Simulation summary

According to DD-r2SCANH with spin-orbit coupling, Mg₄Sr₃ON₄ in C2/m, monoclinic has an Eg^dir − Eg (DD-r2SCANH) of 0.00 eV.

At the DFT (r2SCAN) level, In₂Zn₂N₃ in P-3m1, trigonal shows a magnetization M of 0.00 Bohr magnetons per atom.

According to r2SCAN+rVV10, ordered GeSe₁.₅S₀.₅ in P4₂/nmc, tetragonal has a magnetization M of 0.00 Bohr magnetons per atom.

According to the study of doping limits (r2SCAN, against HSE06's band edges), HfSn2O6 in Pmma has a p-type doping limit above the VBM of 0.76 eV.

At the r2SCAN+rVV10 level, the (121) surface of CaYGaGeO6 in Pm shows an E_surf of 1.61 J/m^2.

At the a hybrid's calculation of manganese's light (HSE06 ΔSCF on r2SCAN+U's structure, scaled to measurement) level, Ba2Mg3F10 in C2/m shows a photon energy of Mn(II) emission of 2.02 eV.

At the hybrid DFT (HSE06) level, Mg7Ni4V4O17 in P1 shows a theoretical band gap of 2.84 eV.

At the DFT (PBEsol) level, La₃BN₃ (110) in P4/mmm, tetragonal shows a vacuum work function of 1.95 eV.

According to r2SCAN+rVV10, CdAg₂SiTeSe₃ in Cm, monoclinic has a theoretical min. direct gap of 0.73 eV.

According to DFT (r2SCAN), GaTaO₄ (gallium tantalate) in C2/m, monoclinic has a bulk modulus B of 198 GPa.

At the DFT (r2SCAN) level, Rb₂Si₄O₉ in P6₃/m, hexagonal shows a high-frequency dielectric constant of 2.69, a min ω_opt(Γ) of 83 1/cm and a frequency of the highest optical mode at the Γ point (LO–TO splitting included) of 1207 1/cm.

According to DFT (r2SCAN), Y2Pd in Pnma has a ΔEf of -0.62 eV atom⁻¹.